Calculated properties

## La$_2$Co$_3$ (Cmce), +3% [100] uniaxial strain, lateral dimensions fixed
r²SCAN results
net spin moment: 0.68 μB/atom

## Sn5O6 (P21/c), +1% uniaxial strain along [001]
MACE-MPA-0+D3(BJ) (machine-learned potential) results
average volume per atom: 17.8 Å^3/atom

## tetragonal GeS2 (I-42d)
HSEsol results
calculated E$_g$ (direct): 3.692 eV

## Zn$_2$HfSnO$_6$ (R3), -1% strain applied along the [0001] axis
SevenNet-l3i5 (machine-learned potential) results
average volume per atom: 11.8 Å^3/atom

## h-boron nitride (P6$_3$/mmc), (0001) in-plane biaxial strain of +1.5%
r2SCAN+rVV10 results
average volume per atom: 9.1 Å^3/atom
observed: unstrained BN (P63/mmc): volume = 9.04 Å³/atom (diffraction)

## NbWMo2Se8 (Pmm2)
rev-vdW-DF2 results
average volume per atom: 21.4 Å^3/atom

## Fe$_2$SnPb (P$\bar{6}$m2)
MACE-MPA-0 (machine-learned potential) results
elastic modulus C$_{44}$: 43.95 GPa

## BaSrZrSnO$_6$ (F$\bar{4}$3m), (001) in-plane biaxial strain of +1%
LDA results
ΔE vs. the undeformed cell: 2.894 meV atom⁻¹
direction-averaged in-plane stress σ$_{ip}$ (positive for tension): 3.533 GPa